Q: What does DFT-HSE06 give for tetragonal rubidium copper titanium sulfide Rb2Cu2TiS4 (P42/mcm, tetragonal) (+1% biaxial (001) strain at constant perpendicular cell length)?
A: The theoretical Eg (direct) is 3.018 eV.

Q: What does DFT-PBEsol give for tetragonal plutonium platinum silicide PuPt2Si2 (P4/nmm, tetragonal) (remark: not the ground state)?
A: The unit-cell edge length a is 4.179 Å, the unit-cell edge length c is 9.782 Å, the ρ_calc is 13.42 g/cm³, the mean nearest-neighbor separation is 2.561 Å, the minimum distance from Pu to its nearest neighbors is 3.171 Å and the longest Pu–neighbour distance in the first coordination sphere is 3.262 Å.

Q: What does DFT-r2SCAN give for rhombohedral CoNi intermetallic (R-3m, rhombohedral)?
A: The density of states within about 0.2 eV of the Fermi energy is 1.018 states/eV per atom, the ⟨vF⟩ is 3.773 10⁵ m/s, the spin polarization near the Fermi level is -74.12 %, the maximum spin magnetic moment on a single atom is 1.944 Bohr magnetons and the total-energy difference E − E_P4/nmm is 12.82 meV per atom.
As measured, CoNi (alloy, Fm-3m) has an ordered moment of 1.8 μB (for Co, neutron diffuse scattering).

Task: estimate the PBEsol+SOC result for orthorhombic NiPt2 intermetallic (Cmmm, orthorhombic).
Answer: density of states within about 0.2 eV of the Fermi energy 1.685 states/eV per atom, maximum spin magnetic moment on a single atom 0.568 Bohr magnetons and maximum magnitude of the site-projected orbital moment 0.081 Bohr magnetons

Task: estimate the DFT-r2SCAN result for monoclinic aluminum gallium oxide Al3GaO4 (C2, monoclinic) (biaxial ε∥ = -2%, (001) plane) (remark: doubtful).
Answer: conduction-band effective mass 0.84 m_e

Task: estimate the PET-OMat-S (machine-learned potential) result for orthorhombic TaRu2Al6 intermetallic (Fmmm, orthorhombic).
Answer: enthalpy of formation -0.39 eV atom⁻¹

Q: What does DFT-r2SCAN give for tetragonal magnesium palladium ruthenium germanide MgPdRuGe2 (I-4m2, tetragonal)?
A: The atomic volume is 17.2 A^3/atom.

Q: What does DFT (LDA) give for cubic Fe5Al3 intermetallic (Im-3m, cubic) (+2% biaxial (001) strain at constant perpendicular cell length)?
A: The net spin moment is 0.54 μ_B/atom.

Task: estimate the TM result for tetragonal indium aluminum arsenide In2AlAs3 (I4/mmm, tetragonal) (remark: doubtful: it includes the strain energy of another functional's geometry).
Answer: enthalpy of formation -0.09 eV atom⁻¹

Task: estimate the PET-OMat-S (machine-learned potential) result for Rb2SnPbAsBi (P3m1) (P3m1 order with 50% unlike pairs).
Answer: ΔE relative to the P3m1 ordered structure (0% unlike pairs) 3.594 meV per atom

Q: What does DFT-PBEsol give for orthorhombic calcium copper oxide CaCu3O4 (Cmmm, orthorhombic)?
A: The theoretical band gap Eg is 0.00 eV.

Task: estimate the PET-OMAD-S (machine-learned potential) result for Li2BeSi (F-43m).
Answer: polycrystalline longitudinal sound velocity 8.568 km s⁻¹, polycrystalline transverse sound velocity 5.335 km s⁻¹ and Debye temperature derived from elastic moduli 773.0 K

Task: estimate the DFT-HSE06 result for trigonal titanium yttrium nitride Ti6Y2N (P-3m1, trigonal) (fixed Ti6In2N cell) (remark: doubtful: the average over energy may be far from the value at the Fermi level itself, and can even change the other way).
Answer: density of states within about 0.2 eV of the Fermi energy 0.634 states/eV per atom

Q: What does OFR2 give for orthorhombic Al3Ga4N4As3 (Imm2, orthorhombic)?
A: The density of states within about 0.4 eV of the Fermi energy is 0.098 states/eV per atom.

Task: estimate the DFT-r2SCAN result for triclinic lanthanum nickel platinum oxide La4Ni3PtO10 (P-1, triclinic).
Answer: enthalpy of formation -2.48 eV atom⁻¹

Q: What does PET-OMat-S (machine-learned potential) give for tetragonal titanium nickel arsenide TiNi5As (P4/mmm, tetragonal)?
A: The wavenumber of the lowest-lying optical phonon at the Brillouin zone centre (negative if imaginary) is 147.2 cm⁻¹.